DFT results

Ba2CuCd4Al3 (P-4m2, tetragonal) / rev-vdW-DF2 / electronic density of states near the Fermi level (within about 0.2 eV) 0.482 states/eV per atom
carbon dioxide (P4_2/mnm, tetragonal), at p = 2 GPa / r²SCAN+rVV10 / mean atomic volume 11.7 Å3/atom; vs experiment: CO2 (Pa-3) at ambient pressure: volume 14.82 Å³/atom (150 K, diffraction)
InCrFCl2 (P4/mmm, tetragonal), 120° spiral magnetic order / HSE06 / magnetization M 0.00 μ_B/atom
ZnMg4S2Se3 (I-4m2, tetragonal) / PBEsol / E_f -1.16 eV atom⁻¹
Pb3GeSe4 (Pm, monoclinic), chemically ordered, P1 / HISS (remark: doubtful: it includes the strain energy of another functional's geometry) / energy per atom referenced to the Pm atomic arrangement -0.029 meV/atom
Mn4Fe2GaSn (Pmmm) / LDA (VWN) / magnetization M 1.42 μ_B/atom
Sr3Ta2ZrO9 (P-3m1, trigonal) / PBEsol / elastic constant C33 258.4 GPa / elastic constant C44 117.3 GPa / polycrystalline Poisson's ratio ν (Hill average) 0.307 / aggregate compressional wave velocity VP 6.423 km s⁻¹ / aggregate shear-wave velocity VS 3.388 km s⁻¹ / Debye temperature derived from elastic moduli 475.6 K
PtPd2Au (P4/mmm, tetragonal), (001) plane strained biaxially by +3% / HSE06 / calculated bandgap 0.00 eV
TiIrGe (P-6m2, hexagonal) / TM / electronic density of states near the Fermi level (within about 0.2 eV) 0.654 states/eV per atom / Fermi-surface average of vF 4.333 10⁵ m/s / total energy with respect to the Pnma structure 19.07 meV/atom
MnCu3 (Pm-3m, cubic) / r²SCAN (remark: not the ground state) / elastic constant C12 118.0 GPa / elastic constant C44 79.73 GPa / largest on-site spin moment 4.006 Bohr magnetons / polycrystalline Poisson's ratio ν (Hill average) 0.344 / aggregate compressional wave velocity VP 4.846 km s⁻¹ / aggregate shear-wave velocity VS 2.366 km s⁻¹
CsCl-type cobalt monosilicide (Pm-3m, cubic) / WC / magnetization M 0.24 μ_B/atom
AgYPo2 (R-3m, rhombohedral) / TM / electron effective mass 0.50 m₀
2H-gallium monosulfide, -0.75% axial strain in the [11-20] direction / r²SCAN0 / calculated bandgap 3.41 eV; vs experiment: unstrained GaS (2H beta layered hexagonal, P63/mmc): band gap 2.58 eV (300 K, optical absorption)
Co2PdNi4 (I4mm) / PBEsol / mean atomic volume 11.1 Å3/atom
LaIrPdSb2 (P4/nmm, tetragonal) / PBEsol / electronic density of states near the Fermi level (within about 0.2 eV) 0.406 states/eV per atom
CoCu3Al6 (P3m1, trigonal) / LAK / calculated bandgap 0.00 eV
BaCdBiH (P4/nmm, tetragonal) / PBEsol / E_f -0.53 eV atom⁻¹
NaBaLaBr6 (P3, trigonal) / PBEsol / mean atomic volume 29.6 Å3/atom
Sn3S2Te4 (P3m1, trigonal) / r²SCAN+D3(BJ) / mean atomic volume 29.2 Å3/atom
SnReSe4 (P2/m, monoclinic) / rev-vdW-DF2 / average distance from the Re site to its 6 nearest neighbors 2.529 Å
Rb4HgP2 (R-3m, rhombohedral) / PBEsol / calculated lowest direct bandgap 0.930 eV
La4Sc4Ge4CN (Cmmm) / PBEsol / calculated bandgap 0.00 eV
Au7Si (Fm-3m, cubic) / LDA (remark: doubtful: it includes the strain energy of another functional's geometry) / E_f 0.06 eV atom⁻¹
TaW6Co (P4/mmm) / PBEsol / magnetization M 0.20 μ_B/atom